First-principles data

When wurtzite Al0.75Sc0.25N with La on 12.5% of the cation sites (stress-free, one quasi-random Al30Sc12La6N48 cell) is calculated with HSE06 hybrid DFT (remark: not checked against measurements), the lattice constant a is 3.336 Å and the lattice constant c is 5.127 Å. When layered hexagonal (held flat) AlN with Gd on 8.33% of the cation sites (clamped to the wurtzite phase's (0001) plane at -2% biaxial strain, one quasi-random Al44Gd4N48 cell) is calculated with DFT (PBEsol) (remark: not checked against measurements), the lattice constant a is 3.113 Å and the lattice constant c is 4.688 Å. When a superlattice of alternating (110) layers of perovskite SrTiO3 and LaAlO3 (alternating 2 and 2 cation layers, zero stress, space group P2/m, pseudocubic axes with a ≤ b) is calculated with DFT (PBEsol) (remark: not checked against measurements), the lattice constant a is 3.833 Å, the lattice constant b is 3.836 Å, the lattice constant c is 3.838 Å, the volume per formula unit is 56.43 Å³, the mean bond angle at the anions that join octahedra is 168.8 degrees and the largest deviation of a cell angle from 90° is 0.1 degrees. We ran DFT (PBEsol) on a superlattice of alternating (111) layers of perovskite SrTiO3 and BaTiO3 (repeat unit of 1 + 3 cation layers, cell fully relaxed in R3m, pseudocubic a, b, c from shortest to longest) (remark: not checked against measurements) and found that its lattice constant a is 3.965 Å, its lattice constant b is 3.965 Å, its lattice constant c is 3.966 Å, its volume per formula unit is 62.36 Å³, its mean bond angle at the anions that join octahedra is 173.1 degrees and its largest deviation of a cell angle from 90° is 0.1 degrees. We ran r2SCAN+rVV10 on B-Y co-doped wurtzite AlN with 4.17% B and 4.17% Y on the cation sites (unstressed, disorder represented by a single Al44B2Y2N48 quasirandom cell) (remark: not checked against measurements) and found that its lattice constant a is 3.111 Å and its lattice constant c is 4.975 Å. When tantalum nitride (TaN) [P-62m] is calculated with r2SCAN meta-GGA, the lattice constant a is 5.201 Å and the lattice constant c is 2.909 Å. Experiment gives it a = 5.185, c = 2.908 Å (ε, hexagonal, powder, Debye-Scherrer X-ray diffraction). We ran r2SCAN meta-GGA on polar orthorhombic (Pca21) HfO2 with Mg on 3.12% of the cation sites and compensating vacancies on 1.56% of the O sites ((111) film, εxx = εyy = 0%, single SQS cell (Hf31MgO63)) (remark: not checked against measurements) and found that its lattice constant a is 5.241 Å, its lattice constant b is 5.033 Å and its lattice constant c is 5.068 Å. We ran r2SCAN meta-GGA on polar orthorhombic (Pca21) HfO2 with Sr on 6.25% of the cation sites and compensating vacancies on 3.12% of the O sites ((111) film, εxx = εyy = +2%, single SQS cell (Hf30Sr2O62)) (remark: not checked against measurements; the polar phase is strongly distorted) and found that its lattice constant a is 5.271 Å, its lattice constant b is 5.083 Å and its lattice constant c is 5.150 Å. When rocksalt MgO ((001) film coherently strained to VN, space group I4/mmm, pseudocubic axes with a ≤ b) is calculated with DFT (PBEsol) (remark: not checked against measurements), the lattice constant a is 4.074 Å, the lattice constant b is 4.074 Å, the lattice constant c is 4.303 Å and the volume per formula unit is 17.85 Å³. When Sc3As2 [Pnma] (lattice parameters b < a < c) is calculated with r2SCAN meta-GGA, the lattice constant a is 7.143 Å, the lattice constant b is 3.879 Å and the lattice constant c is 14.764 Å. Experimentally, it has a = 7.142, b = 3.87, c = 14.707 Å (cell quoted from ICSD 611359, on the paper's own axes). We ran r2SCAN meta-GGA on SrMgIn3 [I-4m2] and found that its lattice constant a is 4.700 Å and its lattice constant c is 12.660 Å. In experiments on it, a = 4.689, c = 12.629 Å (single crystal, single-crystal X-ray diffraction). We ran r2SCAN meta-GGA on ZrO2 in the polar orthorhombic Pca2_1 structure with Gd replacing 6.25% and Si replacing 3.12% of the cations, charge-balanced by vacancies on 1.56% of the O sites (unstressed, disorder represented by a single Zr29Gd2SiO63 quasirandom cell) (remark: not checked against measurements) and found that its lattice constant a is 5.291 Å, its lattice constant b is 5.095 Å and its lattice constant c is 5.122 Å. When ZrO2 in the polar orthorhombic Pca2_1 structure with La replacing 6.25% and Si replacing 3.12% of the cations, charge-balanced by vacancies on 1.56% of the O sites (unstressed, disorder represented by a single Zr29La2SiO63 quasirandom cell) is calculated with DFT-LDA (remark: not checked against measurements), the lattice constant a is 5.216 Å, the lattice constant b is 5.056 Å and the lattice constant c is 5.081 Å. When wurtzite AlN with Zr on 6.25% of the cation sites and compensating vacancies on 2.08% of the cation sites ((0001) film at -1% biaxial strain, one quasi-random Al44Zr3N48 cell) is calculated with DFT (PBEsol) (remark: not checked against measurements), the lattice constant a is 3.126 Å and the lattice constant c is 4.997 Å. We ran DFT (PBEsol) on B-Y co-doped wurtzite AlN with 16.7% B and 16.7% Y on the cation sites (unstressed, disorder represented by a single Al32B8Y8N48 quasirandom cell) (remark: not checked against measurements) and found that its lattice constant a is 3.223 Å and its lattice constant c is 4.863 Å. When indium-doped wurtzite Al0.83Sc0.17N (12.5% of cation sites) (unstressed, disorder represented by a single Al34Sc8In6N48 quasirandom cell) is calculated with HSE06 hybrid DFT (remark: not checked against measurements), the lattice constant a is 3.230 Å and the lattice constant c is 5.102 Å.